Compound, Space group, Case, measured, Theory, Cell volume per atom [Å³ per atom]
SiO2, Ima2, (001) in-plane biaxial strain of +1.5%, unstrained SiO2 (P3221): volume = 12.56 Å³/atom (diffraction), Tersoff (force field), 19.1
Ge2Ga2O5, P-3m1, -, -, LDA, 11.4
MgNaAs, P4/nmm, -, volume = 23.18 Å³/atom (diffraction), LAK, 23.1
Ti8CN3, C222, under 8 GPa, -, GFN1-xTB (tight binding), 11.9